With TPSS, we obtain for AsNb2P (Imm2) (ε_biax = +2% in the (001) plane) (remark: doubtful) an average DOS within approximately ±0.2 eV of the Fermi level of 0.178 states/eV per atom.
With PBEsol, we obtain for C4VZr3 (Pm-3m) (ε_biax = -2% in the (110) plane) an average DOS within approximately ±0.2 eV of the Fermi level of 0.331 states/eV per atom, an E(ε) − E(0) of 16.69 meV per atom and a mean in-plane stress (negative in compression) of -11.41 GPa.
Calculations on S6SnSrTi2 (P4/mmm) (pressurized to 2 GPa) with MS2 yield an average DOS within approximately ±0.2 eV of the Fermi level of 0.205 states/eV per atom.
Calculations on Pb3Si5 (Pmm2) (+0.5% uniaxial deformation along [100]) with r²SCAN yield an average DOS within approximately ±0.2 eV of the Fermi level of 0.200 states/eV per atom, an E(ε) − E(0) of 0.107 meV per atom and a σ_uniaxial (tensile > 0) of 0.371 GPa.
Calculations on AgCu5Sn2 (Pmm2) (+1.6% biaxial strain in the (001) plane) with r²SCAN yield an average DOS within approximately ±0.2 eV of the Fermi level of 0.239 states/eV per atom and a mean in-plane stress (negative in compression) of 2.385 GPa.
Calculations on CGeSi2 (P3m1) (pressurized to 4 GPa) with LDA yield an average DOS within approximately ±0.2 eV of the Fermi level of 0.274 states/eV per atom.
Calculations on PtS4W (P-6m2) (+2% (0001) biaxial strain, out-of-plane dimension fixed) with PBEsol yield an average DOS within approximately ±0.2 eV of the Fermi level of 0.478 states/eV per atom.
Calculations on SnGe2 (P3m1) with rSCAN yield an average DOS within approximately ±0.2 eV of the Fermi level of 0.037 states/eV per atom.
With rev-vdW-DF2, we obtain for MoPtSe4 (P2/m) (pressurized to 1 GPa) an average DOS within approximately ±0.2 eV of the Fermi level of 0.611 states/eV per atom.
With r²SCAN, we obtain for SiSn (Iba2) an average DOS within approximately ±0.2 eV of the Fermi level of 0.154 states/eV per atom.
With PBE, we obtain for hexagonal iron germanide (P6/mmm) an average DOS within approximately ±0.2 eV of the Fermi level of 0.772 states/eV per atom, a spin polarization around the Fermi energy of -48.09 % and a largest on-site spin moment of 1.410 Bohr magnetons. When FeGe (P6/mmm) is measured, the ordered moment is 1.5 μB (B35-type hexagonal kagome (CoSn type), single crystal, for Fe, neutron scattering).
Calculations on MoReTe4 (P-6m2) with PBEsol yield an average DOS within approximately ±0.2 eV of the Fermi level of 0.570 states/eV per atom, a spin polarization around the Fermi energy of 26.64 % and a largest on-site spin moment of 0.544 Bohr magnetons.
Calculations on Fe3Mn3N2Sn2 (P-4m2) (+1.6% (100) biaxial strain, out-of-plane dimension fixed) with PBE yield an average DOS within approximately ±0.2 eV of the Fermi level of 0.838 states/eV per atom, a spin polarization around the Fermi energy of -16.46 %, a largest on-site spin moment of 2.504 Bohr magnetons, an E(ε) − E(0) of 5.190 meV per atom and a mean in-plane stress (negative in compression) of 4.707 GPa.
Calculations on AgLiPd2 (Fm-3m) with LDA (remark: doubtful) yield an average DOS within approximately ±0.2 eV of the Fermi level of 0.361 states/eV per atom.
With r²SCAN, we obtain for Co6NbTa (P4/mmm) an average DOS within approximately ±0.2 eV of the Fermi level of 0.687 states/eV per atom.
With PBEsol, we obtain for CoIrNi2Si4 (Pm) (+3% (001) biaxial strain, out-of-plane dimension fixed) an average DOS within approximately ±0.2 eV of the Fermi level of 0.388 states/eV per atom, an E(ε) − E(0) of 29.67 meV per atom and a mean in-plane stress (negative in compression) of 11.99 GPa.
Calculations on AgTe (P6_3mc) with PBE yield an average DOS within approximately ±0.2 eV of the Fermi level of 0.785 states/eV per atom, a mean Fermi speed of 4.753 10⁵ m/s and a total energy with respect to the Pnma structure of 118.0 meV per atom.
With PBE, we obtain for a two-dimensional (2D) nanosheet of S3SeWZr an average DOS within approximately ±0.2 eV of the Fermi level of 0.533 states/eV per atom.
Calculations on NiPtSi2 (Pmn2_1) with LDA yield an average DOS within approximately ±0.2 eV of the Fermi level of 0.271 states/eV per atom.
With PBE, we obtain for Ca2FeMoSb4 (P-4m2) (pressurized to 6 GPa) an average DOS within approximately ±0.2 eV of the Fermi level of 0.508 states/eV per atom, a spin polarization around the Fermi energy of -9.31 % and a largest on-site spin moment of 2.290 Bohr magnetons.
Calculations on Cu4CoPtNi2 (P4mm) with LDA yield an average DOS within approximately ±0.2 eV of the Fermi level of 1.074 states/eV per atom, a spin polarization around the Fermi energy of -60.72 % and a largest on-site spin moment of 1.591 Bohr magnetons.
Calculations on Ge3Sn (P3m1) with PBE yield an average DOS within approximately ±0.2 eV of the Fermi level of 0.171 states/eV per atom.
With PBEsol, we obtain for Au2NiPdSn4 (P-3m1) (ε_biax = +1.2% in the (0001) plane) an average DOS within approximately ±0.2 eV of the Fermi level of 0.441 states/eV per atom, an E(ε) − E(0) of 2.495 meV per atom and a mean in-plane stress (negative in compression) of 1.675 GPa.
Calculations on CN3Nb2Ta2 (C2/m) with PBE yield an average DOS within approximately ±0.2 eV of the Fermi level of 0.308 states/eV per atom.
With PBEsol, we obtain for Co3GeNi3Si2 (Pm) an average DOS within approximately ±0.2 eV of the Fermi level of 0.869 states/eV per atom, a spin polarization around the Fermi energy of -32.81 % and a largest on-site spin moment of 0.677 Bohr magnetons.
Calculations on ReW (Pm-3m) (pressurized to 16 GPa) with PBE yield an average DOS within approximately ±0.2 eV of the Fermi level of 0.836 states/eV per atom.
With PBE, we obtain for CuSn3 (P6_3/mmc) an average DOS within approximately ±0.2 eV of the Fermi level of 0.574 states/eV per atom.
Calculations on CGe4Pb4Sn (R3m) with MS2 yield an average DOS within approximately ±0.2 eV of the Fermi level of 0.204 states/eV per atom.
With WC, we obtain for As2EuNiPd (P4/nmm) (at the lattice parameters of EuPdPtAs2) (remark: doubtful) an average DOS within approximately ±0.2 eV of the Fermi level of 1.045 states/eV per atom and a spin polarization around the Fermi energy of 45.63 %.
Calculations on CrAu4 (I4/m) (+0.5% uniaxial strain along [100]) with PBE yield an average DOS within approximately ±0.2 eV of the Fermi level of 0.497 states/eV per atom, a spin polarization around the Fermi energy of 28.21 %, a largest on-site spin moment of 3.562 Bohr magnetons, an E(ε) − E(0) of 0.075 meV per atom and a σ_uniaxial (tensile > 0) of 0.347 GPa. Measurements on unstrained CrAu4 (Au4X structure, I4/m) find an ordered moment of 3.2 μB (for Cr, literature magnetic measurement).
With LDA, we obtain for CrO2S2Ta (Cmmm) (at the lattice parameters of CrVO2S2) an average DOS within approximately ±0.2 eV of the Fermi level of 0.391 states/eV per atom, a spin polarization around the Fermi energy of 40.57 % and a largest on-site spin moment of 2.393 Bohr magnetons.
Calculations on PtSi4Ti (Amm2) (at the lattice parameters of TiNiSi4) with r²SCAN yield an average DOS within approximately ±0.2 eV of the Fermi level of 0.500 states/eV per atom.